DFT results

compound, space group, system, theory, remark, result, experimental value
ThTeF2, Pmmn, -, Hartree-Fock, -, wavenumber of the lowest-lying optical phonon at the Brillouin zone centre (negative if imaginary) 63.52 cm^-1, -
Ag2WS4, I-42m, "+3% uniaxial strain along [100], other dimensions held", rVV10, -, wavenumber of the lowest-lying optical phonon at the Brillouin zone centre (negative if imaginary) 40.81 cm^-1, -
In3Al3PN5, P3m1, -, r2SCAN meta-GGA, -, formation enthalpy -0.55 eV per atom, -
SrZn3Al, I4mm, -, r2SCAN meta-GGA, -, "near-Fermi-level density of states (DOS, window half-width ≈ 0.2 eV) 0.435 states/eV per atom; Drude plasma energy ħω_p averaged over directions 6.075 eV; ab-plane unscreened plasma frequency 5.979 eV; ħω_p,c 6.262 eV; mean ρ0 × λ over crystal directions 11.31 10⁻¹⁶ Ω m²; (ρλ)_ab 10.93 10⁻¹⁶ Ω m²", -
In4NP2As, R3m, at 4 GPa, PET-MAD-S 1.6 (machine-learned potential), -, V/N 22.4 A^3/atom, -
MgCd7O8, P3m1, -, r2SCAN meta-GGA, without LO-TO splitting, highest Γ-point phonon frequency 513 cm^-1, -
Ti4N3, Cmmm, -1.5% uniaxial strain along [010], r2SCAN meta-GGA, -, wavenumber of the lowest-lying optical phonon at the Brillouin zone centre (negative if imaginary) 216.0 cm^-1, -
SrCO3, R3m, +2% uniaxial strain along [1-100], HSE06 hybrid DFT, -, V/N 13.2 A^3/atom, unstrained SrCO3 (Pnma): volume = 12.95 Å³/atom (diffraction)
Co2AlSi2, P-3m1, "+3% biaxial strain in the (0001) plane, other dimensions held", HSE06 hybrid DFT, -, "near-Fermi-level density of states (DOS, window half-width ≈ 0.2 eV) 0.246 states/eV per atom; E_strain 27.37 meV/atom; ⟨σ∥⟩ (tension positive) 11.42 GPa", -
Sr3LaO4, C2/m, -, HSE06 hybrid DFT, -, formation enthalpy -2.73 eV per atom, -
anatase HfO2, -, -, r2SCAN meta-GGA, -, V/N 13.8 A^3/atom, HfO2 (P21/c): volume = 11.53 Å³/atom (diffraction)
KRbRuSe2Cl4, I-4m2, -, HSE06 hybrid DFT, -, calculated electronic band gap 0.79 eV, -
Ga4NP3, Amm2, -, PET-MAD-S 1.6 (machine-learned potential), -, formation enthalpy -0.38 eV per atom, -
Heusler MnCo2Si, -, -, DFT-LDA, -, "near-Fermi-level density of states (DOS, window half-width ≈ 0.2 eV) 0.352 states/eV per atom; mean Fermi velocity ⟨vF⟩ 4.524 10⁵ m/s; spin polarisation near the Fermi level 73.72 %; largest on-site spin moment 2.815 μ_B", "ordered moment = 3.6 μB (L21, for Mn)"
Ag2SiSe3, P21/c, "-3.6% uniaxial strain along [010], other dimensions held", r2SCAN meta-GGA, -, E_strain 6.671 meV/atom; uniaxial normal stress (compression negative) -2.564 GPa, -
InGaTe2, P4/mmm, at 1.5 GPa, DFT (PBEsol), -, "Drude plasma energy ħω_p averaged over directions 6.265 eV; ab-plane unscreened plasma frequency 6.200 eV; ħω_p,c 6.393 eV; mean ρ0 × λ over crystal directions 12.74 10⁻¹⁶ Ω m²; (ρλ)_ab 12.96 10⁻¹⁶ Ω m²; out-of-plane (c-axis) ρλ product 12.32 10⁻¹⁶ Ω m²", -
CuAlSn2O6, R3, -, rigid-ion Morse (force field), without LO-TO splitting, highest Γ-point phonon frequency 814 cm^-1, -
Hf3Fe2Ni, P4/mmm, -, BLYP, -, wavenumber of the lowest-lying optical phonon at the Brillouin zone centre (negative if imaginary) 53.41 cm^-1, -
AuGaSe2O8, C2/m, -, HLE16, doubtful, harmonic average of the effective mass of holes over crystal directions 5.624 m_0, -
NiAl, P213, -, EAM (force field), without LO-TO splitting, highest Γ-point phonon frequency 311 cm^-1, -
Cd5Se3Te2, C2/m, -, r2SCAN meta-GGA, -, avg. NN distance at the Cd site (6 neighbors) 2.931 Å, -
V2AlC MAX phase, -, -, r2SCAN meta-GGA, -, "near-Fermi-level density of states (DOS, window half-width ≈ 0.2 eV) 0.543 states/eV per atom", -
BP, R-3m, -, GW (G₀W₀@PBEsol), -, calculated lowest direct band-gap energy E_dir 3.149 eV, "BP (F-43m): smallest direct gap = 4.25 eV (film, photo- and electroreflectance)"
PtCo3Si4, R3, -, PET-OMAD-S (machine-learned potential), -, elastic constant C44 78.49 GPa; Poisson's ratio from the Hill-averaged bulk and shear moduli 0.335; polycrystalline longitudinal elastic wave velocity vl 6.158 km/s; S-wave velocity of the polycrystalline material 3.066 km/s; Debye temperature from elastic wave velocities 454.6 K, -
Sc4Ir2Au, R-3m, -, MACE-MPA-0 (machine-learned potential), -, elastic constant C44 46.89 GPa; Poisson's ratio from the Hill-averaged bulk and shear moduli 0.355; polycrystalline longitudinal elastic wave velocity vl 4.122 km/s; S-wave velocity of the polycrystalline material 1.952 km/s; Debye temperature from elastic wave velocities 243.0 K, -
AgAl2O3Br, Cm, -, DFT (PBEsol), without LO-TO splitting, highest Γ-point phonon frequency 859 cm^-1, -
cubic ReO3, -, -, HSE06 hybrid DFT, -, calculated electronic band gap 0.00 eV, "band gap = 0 eV (metallic, no gap)"
CoZn, Pm-3m, -, r2SCAN meta-GGA, -, V/N 11.6 A^3/atom, -
SrPd2GaP, I4mm, -, PET-OMAD-S (machine-learned potential), -, bulk modulus K 86 GPa, -
Li5Zn4, P-3m1, -, r2SCAN meta-GGA, -, phonon-limited basal-plane resistivity at 300 K 9.806 μΩ-cm; 300 K lattice-scattering resistivity along c 16.08 μΩ-cm; electron-phonon coupling constant λ 0.485; electronic MFP λe (T = 300 K) 9.127 nm, -
Ag4AuSn, C2, -, PET-OMat-S (machine-learned potential), -, formation enthalpy -0.05 eV per atom, -
Ag2Zn2In2Te3Se3, P1, -, HISS, -, V/N 28.9 A^3/atom, -